* hexagonal MnSe in P63/mmc, moments alternating up-down-up-down: HSE largest spin moment on one atom 4.269 μB
* Cs2MnCl5Br in I4mm, spins parallel: r²SCAN largest spin moment on one atom 3.032 μB
* CuF2 in P42/mnm: LAK (remark: not the ground state) largest spin moment on one atom 0.787 μB [measured: CuF2 (P21/c): ordered moment 0.75 μB (for Cu, at 1.9 K, by neutron diffraction, on a powder)]
* tetragonal MnNaAsO4 in I-4: HSE largest spin moment on one atom 4.531 μB
* rhombohedral Bi2FeSrO6 in R3, moments aligned in the same direction: sX-LDA largest spin moment on one atom 4.537 μB
* rhombohedral NiInF6 in R-3, opposite spins on successive (0001) layers: HSE largest spin moment on one atom 0.877 μB
* tetragonal MnBa2TeO6 in I4/mmm: HISS (remark: not the ground state) largest spin moment on one atom 4.455 μB [measured: MnBa2TeO6 (Fm-3m): ordered moment 4.34 μB (for Mn, 2.1 K, neutron powder diffraction)]
* trigonal Zr4VS6Se4 in P3m1: HISS largest spin moment on one atom 1.940 μB
* rhombohedral SnCr2MnO6 in R3: SCAN0 largest spin moment on one atom 4.584 μB
* hexagonal Mn3Se4 in P63/m: HSE largest spin moment on one atom 4.103 μB
* monoclinic C2CuN2Se2 in C2/m, external pressure of 0.5 GPa: HSE03 (remark: doubtful) largest spin moment on one atom 0.374 μB
* monoclinic NiLaBaSbO6 in Cm: HSE largest spin moment on one atom 1.733 μB
* Ba3IrO6 in C2/m, -2.4% biaxial strain in the (010) plane: vdW-DF-cx largest spin moment on one atom 1.428 μB
* rhombohedral Ni2AgIO6 in R3, biaxial ε_∥ = +1%, (0001) plane: HISS (remark: not the ground state) largest spin moment on one atom 1.803 μB, energy relative to the unstrained cell 2.031 meV/atom, mean in-plane stress, positive in tension 2.838 GPa
* tetragonal O in P41212, external pressure of 4 GPa: r2SCAN+D3(BJ) largest spin moment on one atom 0.836 μB
* cubic AlRuCrHf in F-43m, biaxial ε_∥ = +0.8%, (111) plane: r2SCAN+SOC largest spin moment on one atom 3.253 μB, largest orbital moment on one atom, in size 0.033 μB
* hexagonal MnBaCO3F2 in P63/m, in the ferromagnetic phase: LDA largest spin moment on one atom 4.523 μB
* NiTaF6 in P4/mmm, P4/mmm order with 67% unlike pairs: HSE largest spin moment on one atom 1.849 μB
* rhombohedral RuRbF6 in R-3m: LAK largest spin moment on one atom 2.297 μB
* orthorhombic VLuPO in Pmma, biaxial ε_∥ = +2%, (100) plane: GGA-PBEsol largest spin moment on one atom 1.644 μB, energy relative to the unstrained cell 9.266 meV/atom, mean in-plane stress, positive in tension 4.396 GPa
* monoclinic ZnRhCa2O6 in C2/m, external pressure of 5 GPa: HSE largest spin moment on one atom 1.591 μB
* trigonal PtFeBaO6 in P-31c, at the lattice parameters of BaRuPtO6: HSE largest spin moment on one atom 2.937 μB
* triclinic Pd4Ni2Co6Fe3 in P1: HSEsol largest spin moment on one atom 3.275 μB
* monoclinic WMo3Ni4O16 in C2: BEEF-vdW largest spin moment on one atom 1.552 μB
* triclinic C8H12Cl4N4O2V2 in P-1, external pressure of 1 GPa: HSE06+D3 largest spin moment on one atom 1.044 μB
* rhombohedral OsCsBr6 in R-3m: vdW-DF2 largest spin moment on one atom 1.949 μB
* rutile VO2, moments aligned in the same direction: GGA-PBEsol largest spin moment on one atom 1.011 μB, density of states within about 0.4 eV of the Fermi level 0.546 states/eV per atom, spin polarisation near the Fermi level 69.47 %
* monoclinic CrAgTe2 in Cm: LDA (remark: not the ground state) largest spin moment on one atom 2.968 μB
* orthorhombic CrAs2 in Pnnm, ↑↑↓↓: r²SCAN largest spin moment on one atom 1.922 μB, energy relative to the parallel start 45.10 meV per Cr atom
* cubic CrS2 in Pa-3: HSE largest spin moment on one atom 2.902 μB
* orthorhombic FeLa3O6 in Cmc21: HSE largest spin moment on one atom 4.043 μB, median energy of the optical transitions 10.70 eV
* monoclinic NiGeF4 in C2/c, external pressure of 3 GPa: BEEF-vdW largest spin moment on one atom 1.680 μB